1. layered hexagonal (held flat) Al0.75Sc0.25N with Ga on 8.33% of the cation sites, clamped to the wurtzite phase's (0001) plane at -3% biaxial strain, one quasi-random Al32Sc12Ga4N48 cell: r²SCAN (remark: not checked against measurements) a lattice parameter 3.130 angstrom, cell parameter c 4.782 angstrom
2. wurtzite ZnO alloyed with Mg at 41.7% of the cation sites, zero pressure, one Zn28Mg20O48 SQS: GGA-PBEsol (remark: not checked against measurements) a lattice parameter 3.250 angstrom, cell parameter c 5.167 angstrom
3. polar orthorhombic (Pca21) ZrO2 with Sc on 6.25% of the cation sites and V on 6.25% of the cation sites, stress-free, one quasi-random Zr28Sc2V2O64 cell: DFT-LDA (remark: not checked against measurements) a lattice parameter 5.220 angstrom, cell length b 4.988 angstrom, cell parameter c 5.023 angstrom
4. anatase TiO2, (001) film strained 50% of the way to the lattice of SrRuO3, space group I41/amd, the ideal anatase cell's axes a ≤ b: DFT-LDA (remark: not checked against measurements) unit cell parameter a 3.803 angstrom, unit-cell dimension b 3.803 angstrom, unit-cell edge length c 9.238 angstrom, volume per f.u. 33.41 Å^3
5. 180° DW on (10-10) in wurtzite-type Al0.667Sc0.333N, zigzag inversion domain boundary (IDB*), single random configuration of 216 sites: r2SCAN+rVV10 cell length a (monodomain) 3.264 angstrom, single-domain lattice parameter c 4.986 angstrom
6. TiO2:Ga,Ta (rutile, 3 Ga_Ti + 3 Ta_Ti in 8 f.u.), one fully relaxed SQS cell, Imm2, axes of the ideal rutile cell, a ≤ b: GGA-PBEsol (remark: not checked against measurements; its symmetry isn't settled) unit cell parameter a 4.641 angstrom, unit-cell dimension b 4.641 angstrom, unit-cell edge length c 3.004 angstrom, volume per f.u. 32.35 Å^3, largest cell-angle deviation Δθ_max from 90° 0.5 deg
7. nonpolar layered hexagonal AlN in which the layers are held flat and lanthanum substitutes for 8.33% of all cations while occupying only alternate basal layers, supercell of Al44La4N48, σ_ij = 0 for all components: r²SCAN (remark: not checked against measurements) a lattice parameter 3.410 angstrom, cell parameter c 4.240 angstrom
8. layered hexagonal (held flat) AlN with Lu on 33.3% of the cation sites, clamped to the wurtzite phase's (0001) plane at -2% biaxial strain, one quasi-random Al32Lu16N48 cell: r2SCAN+rVV10 (remark: not checked against measurements) a lattice parameter 3.245 angstrom, cell parameter c 4.893 angstrom
9. polar orthorhombic (Pca21) ZrO2 with N on 1.56% of the anion sites and F on 1.56% of the anion sites, supercell of Zr32O62NF, σ_ij = 0 for all components: GGA-PBEsol (remark: not checked against measurements) a lattice parameter 5.257 angstrom, cell length b 5.055 angstrom, cell parameter c 5.079 angstrom
10. aluminum- and antimony-doped TiO2 anatase (2 Al and 2 Sb in place of titanium in 8 formula units), lowest-energy configuration found, relaxed to zero stress, space group C2/m, parent anatase axes with a ≤ b: GGA-PBEsol (remark: not checked against measurements) unit cell parameter a 3.751 angstrom, unit-cell dimension b 3.798 angstrom, unit-cell edge length c 9.655 angstrom, volume per f.u. 34.38 Å^3, largest cell-angle deviation Δθ_max from 90° 0.1 deg
11. wurtzite AlN doped with Hf (6.25% of cation sites), charge-compensated by cation vacancies (2.08% of cation sites), (0001)-oriented film at -2% biaxial strain, single Al44Hf3N48 special quasirandom structure: r2SCAN+rVV10 (remark: not checked against measurements) a lattice parameter 3.076 angstrom, cell parameter c 5.058 angstrom
12. delta′-Ti2N: r²SCAN unit-cell parameter a 4.129 angstrom, cell parameter along the c axis 8.851 angstrom; vs measured: a = 4.14, c = 8.805 Å (α, tetragonal)
13. TiO2 in the rutile structure with Pb on 1 of the Ti sites and 1 O site left vacant in 12 formula units, minimum-energy configuration among those sampled, fully optimized, Pm symmetry, axes as in undistorted rutile, ordered a ≤ b: DFT-LDA (remark: not checked against measurements; the rutile cell is partly reconstructed; the rutile cell can't hold a distortion that may lower it) unit cell parameter a 4.603 angstrom, unit-cell dimension b 4.603 angstrom, unit-cell edge length c 2.928 angstrom, volume per f.u. 31.00 Å^3, largest cell-angle deviation Δθ_max from 90° 1.6 deg
14. ZB AlN containing 33.3% lutetium (cation basis), zero pressure, one Al32Lu16N48 SQS: DFT-LDA (remark: not checked against measurements) a lattice parameter 4.569 angstrom
15. perovskite-structured SrTiO3, (111) film clamped to the lattice of SrRuO3, space group C2/c, pseudocubic axes a ≤ b ≤ c: DFT-LDA (remark: not checked against measurements; its symmetry isn't settled) unit cell parameter a 3.855 angstrom, unit-cell dimension b 3.857 angstrom, unit-cell edge length c 3.857 angstrom, volume per f.u. 57.35 Å^3, mean octahedron–anion–octahedron bond angle 170.5 deg, largest cell-angle deviation Δθ_max from 90° 0.2 deg
16. rutile TiO2–HfO2 with (001) superlattice ordering, 7 and 1 cation planes in turn, stress-free, space group Pmna, the ideal rutile cell's axes a ≤ b: r2SCAN+rVV10 (remark: not checked against measurements) unit cell parameter a 4.619 angstrom, unit-cell dimension b 4.619 angstrom, unit-cell edge length c 2.988 angstrom, volume per f.u. 31.87 Å^3, largest cell-angle deviation Δθ_max from 90° 0.5 deg
17. Ca-Hf co-doped wurtzite Al0.67Sc0.33N with 8.33% Ca and 8.33% Hf on the cation sites, zero pressure, one Al24Sc16Hf4Ca4N48 SQS: HSE (remark: not checked against measurements) a lattice parameter 3.388 angstrom, cell parameter c 4.972 angstrom
18. r-TiO2 (rutile phase), (100) film clamped to the lattice of RhO2, space group Pnn2, the ideal rutile cell's axes: GGA-PBEsol (remark: not checked against measurements) unit cell parameter a 4.585 angstrom, unit-cell dimension b 4.467 angstrom, unit-cell edge length c 3.080 angstrom, volume per f.u. 31.54 Å^3
19. Nb2B3 (space group #63): RPBE unit-cell parameter a 3.3285 angstrom, unit cell dimension b 19.6218 angstrom, cell parameter along the c axis 3.1475 angstrom
20. ZB AlN containing 4.17% gadolinium (cation basis), zero pressure, one Al46Gd2N48 SQS: r2SCAN+rVV10 (remark: not checked against measurements) a lattice parameter 4.405 angstrom
21. perovskite-structured CaHfO3, epitaxial (001) film, +2% in-plane biaxial strain, P21/m symmetry, axes a_pc ≤ b_pc: DFT-LDA (remark: not checked against measurements) unit cell parameter a 4.016 angstrom, unit-cell dimension b 4.016 angstrom, unit-cell edge length c 3.895 angstrom, volume per f.u. 62.79 Å^3, mean octahedron–anion–octahedron bond angle 145.7 deg, largest cell-angle deviation Δθ_max from 90° 2.1 deg
22. Pt2Mo-type VNi2 (space group Immm): RPBE unit-cell parameter a 2.561 angstrom, unit cell dimension b 3.5846 angstrom, cell parameter along the c axis 7.684 angstrom; vs measured: a = 2.559, b = 3.549, c = 7.641 Å (diffraction, on the paper's own axes)
23. wurtzite ZnO with Li on 25% of the cation sites and In on 25% of the cation sites, stress-free, one quasi-random Zn24Li12In12O48 cell: GGA-PBEsol (remark: not checked against measurements) a lattice parameter 3.315 angstrom, cell parameter c 5.137 angstrom
24. wurtzite Al0.83Sc0.17N alloyed with Y at 12.5% of the cation sites, zero pressure, one Al34Sc8Y6N48 SQS: HSE (remark: not checked against measurements) a lattice parameter 3.281 angstrom, cell parameter c 5.041 angstrom